Computed values

Compound  Symmetry  Case  Functional  Remark  Result  lab value
wurtzite CdS  P63mc  -0.75% biaxial strain in the (0001) plane  PBE  -  strain energy per atom 0.830 meV/atom; average in-plane stress (tensile positive) -0.659 GPa  -
SiSn  I-4m2  at 2 GPa  GFN1-xTB (tight binding)  -  atomic volume 18.6 Å³/atom  -
2H-WSe2  -  ε_[0001] = -1.5%, uniaxial  GW (G0W0@PBE)  -  theoretical E_gap 1.14 eV  unstrained WSe2 (layered bulk crystal, P63/mmc): band gap = 1.32 eV (scanning tunnelling spectroscopy)
CaCrO4  I41/amd  +0.75% biaxial strain in the (001) plane  PET-OMat-S (machine-learned potential)  -  atomic volume 14.3 Å³/atom  unstrained CaCrO4 (I41/amd): volume = 13.89 Å³/atom (diffraction)
Sr2GaTaO6  Fm-3m  +1% biaxial strain in the (110) plane  PBEsol  -  calculated density 6.975 g/cc; average distance from each atom to its closest neighbor 2.135 Å; shortest bond length from Ta to its first coordination sphere 1.978 Å; longest center-to-vertex distance in the Ta coordination polyhedron 1.986 Å; strain perpendicular to the (110) plane -0.700 %  -
CdHgSSe  Pmm2  +1.2% (001) biaxial strain  Stillinger-Weber (force field)  -  strain energy per atom 2.032 meV/atom; average in-plane stress (tensile positive) 1.018 GPa  -
orthorhombic GeS  -  -  PBE0@PBE  -  theoretical E_gap 2.34 eV  band gap = 1.74 eV (orthorhombic, 4.2 K)
AgInCr2O8  I-4  -  PBE  doubtful  CBM effective mass 1.02 m_0  -
GeSi2  P3m1  +1% uniaxial strain along [0001]  Tersoff (force field)  -  strain energy per atom 1.065 meV/atom; uniaxial tensile stress (negative in compression) 1.635 GPa  -
ScTaMo2  P2/m  -  PBE  -  length of lattice vector a 2.838 Å; lattice constant b 4.479 Å; c lattice constant 5.563 Å; calculated density 9.914 g/cc; average distance from each atom to its closest neighbor 2.768 Å; interaxial angle β in the conventional cell 98.21 degrees  -
cubic perovskite BiAlO3  -  P = 8 GPa  PBEsol  without LO-TO splitting  top zone-centre optical mode 756 cm-1  -
MgCdZn2Se4  P3m1  in the unit cell of MgCdZn2S4  PBE  -  theoretical E_gap 1.26 eV  -
Ca2Cd2AlAs  P-6  +1% (0001) biaxial strain  PBEsol  -  length of lattice vector a 7.510 Å; c lattice constant 8.588 Å; calculated density 4.832 g/cc; average distance from each atom to its closest neighbor 2.886 Å; shortest bond length from Al to its first coordination sphere 2.749 Å; longest center-to-vertex distance in the Al coordination polyhedron 3.160 Å  -
fcc Mg  -  -  PBE  -  calculated density 1.745 g/cc; average distance from each atom to its closest neighbor 3.198 Å; length of lattice vector a 4.523 Å; average distance from the Mg site to its 12 nearest neighbors 3.198 Å  Mg (P63/mmc): density = 1.74 g/cm³ (cast)
CuAlC2O6  R-3  -0.75% (0001) biaxial strain  PBEsol  -  wavenumber of the lowest-lying optical phonon at the Brillouin zone centre (negative if imaginary) 100.6 cm-1  -
Fe6PdSn4  R-3m  -  PET-OMat-S (machine-learned potential)  -  c44 11.90 GPa  -